Computed values

[MACE-MPA-0 (machine-learned potential)] C1 Sc2 Si1 Ti1 [P4/mmm]: elastic constant C44 = 71.88 GPa, Poisson's ratio (Hill) = 0.225, longitudinal sound speed in the polycrystalline material = 7.684 km/s, v_t (polycrystal) = 4.580 km/s, θ_D from the mean sound velocity = 597.2 K
[PET-MAD-S 1.6 (machine-learned potential)] Cu2 S4 Si1 Sr1 [I-42m]: elastic constant C44 = 27.96 GPa, Poisson's ratio (Hill) = 0.348, longitudinal sound speed in the polycrystalline material = 4.888 km/s, v_t (polycrystal) = 2.358 km/s, θ_D from the mean sound velocity = 292.6 K
[MACE-MPA-0 (machine-learned potential)] Hg2 Mg2 S1 Te3 [R3m]: elastic constant C44 = 12.38 GPa, Poisson's ratio (Hill) = 0.327, longitudinal sound speed in the polycrystalline material = 3.253 km/s, v_t (polycrystal) = 1.650 km/s, θ_D from the mean sound velocity = 171.1 K
[PET-OMAD-S (machine-learned potential)] hexagonal close-packed Li: elastic constant C44 = 4.72 GPa, Poisson's ratio (Hill) = 0.344, longitudinal sound speed in the polycrystalline material = 5.756 km/s, v_t (polycrystal) = 2.810 km/s, θ_D from the mean sound velocity = 344.7 K; vs measured: Debye temperature = 355 K (hcp, calorimetric); Li (Im-3m): Poisson's ratio = 0.381 (acoustic pulse-echo), longitudinal speed of sound = 6030 m/s; Li (cubic, Im-3m): transverse speed of sound = 2.706 km/s (0 K)